First-principles data

We ran r2SCAN on monoclinic GaAlO3 and found that its CBM effective mass is 0.36 m₀. When Cs2Sn2S3 (cesium tin sulfide) (I213) is calculated with r²SCAN+rVV10, averaged at 300 K, the average hole effective mass is 0.48 m₀. We ran the Bethe-Salpeter equation (on r²SCAN's bands) on CuAlBr4 (cuprous aluminum tetrabromide) (P-42c) and found that its total oscillator strength per unit volume of the lowest-energy bright exciton is 0.59 per nm³, its energy of the lowest singlet exciton relative to the lowest triplet is 314.5 meV, its first bright exciton's oscillator strength in its most strongly absorbed polarisation is 1.8 per nm³, its Bethe-Salpeter binding energy E_b of the first singlet exciton is 0.643 eV and its energy of the first bright exciton relative to the lowest singlet exciton is 0.000 meV. When TbPdIn (P-62m) is calculated with r2SCAN (remark: 4f moments left out), the magnetic moment per atom is 0.00 Bohr magnetons per atom. Measurements on Ti2O3 (R-3c) find a volume of 10.44 Å³/atom (diffraction). When Ti2O3 (dititanium trioxide) (Immm) is calculated with r²SCAN+rVV10, the volume per atom is 10.4 A^3/atom. When GaGeS (R-3m) is calculated with r2SCAN, the crystal density is 4.21 g/cm^3, the decomposition energy (negative if stable) is 49 meV per atom and the cohesive energy is 3.69 eV atom⁻¹. When Th7In9 intermetallic (Amm2) is calculated with r2SCAN (remark: the magnetic order is undecided), the magnetic moment per atom is 0.00 Bohr magnetons per atom. We ran r²SCAN+rVV10 on Si3Cl4F6 (P-1) and found that its theoretical E_P at the smallest direct gap is 3.53 eV. When langasite-type barium niobium gallium silicate is calculated with r²SCAN with independent particles and HSE06's gap, at 589 nm, the refractive-index anisotropy Δn at 589 nm (when below the direct energy gap) is 0.042 and the sub-direct-gap refractive index n(589 nm) is 1.83. We ran r2SCAN on CsAgCl2 (P4/nmm) and found that its static dielectric constant is 7.7. We ran Boltzmann equation in PET-MAD, on a structure that the potential relaxed and DFT didn't on CdI2-type zirconium(IV) selenide (temperature: 300) and found that its isotropic average of the lattice thermal conductivity κ_l at 300 K from MLP-based BTE calculations is 7.46 W/mK, its mean phonon thermal conductivity κ_ph at 300 K for isotopically pure material (Boltzmann transport, machine-learned force field) is 7.56 W/mK, its avg. phonon linewidth/frequency (300 K, BTE, ML potential) is 2.2 %, its wave-like tunneling fraction of κ_L at 300 K from the Boltzmann transport equation with a machine learning potential is 1 %, its relative contribution of four-phonon processes to the scattering of heat-carrying modes at 300 K, from the Boltzmann transport equation with a machine-learned potential is 8 % and its phonon mean-free-path at a normalised accumulated thermal conductivity of 0.5 at 300 K (Peierls–Boltzmann equation, ML interatomic potential) is 60.5 nm. When Hf3Tc3GaGe2 (hafnium technetium gallium germanide) (P-62m) is calculated with anisotropic Eliashberg theory in r²SCAN, the anisotropic Eliashberg T_c (r2SCAN) is 1.8 K. We ran a learned potential, Reuss's bound at 300 K, on a structure that the potential relaxed and DFT didn't on Zr5Ir3B (zirconium iridium boride) (P63/mcm) and found that its bulk modulus in the Reuss approximation at 300 K computed with a machine-learned force field is 172.1 GPa. We ran r²SCAN+rVV10 on CsScO2 (cesium scandium oxide) (Pna21) and found that its magnetic moment per atom is 0.00 Bohr magnetons per atom. Experimentally, Li4MoO5 (P-1) has a volume of 8.91 Å³/atom (diffraction). When Li4MoO5 (I4) is calculated with r²SCAN+rVV10, the volume per atom is 8.7 A^3/atom. We ran r2SCAN on LaRh2Ge2 (lanthanum rhodium germanide) (I4/mmm) and found that its volume per atom is 18.7 A^3/atom.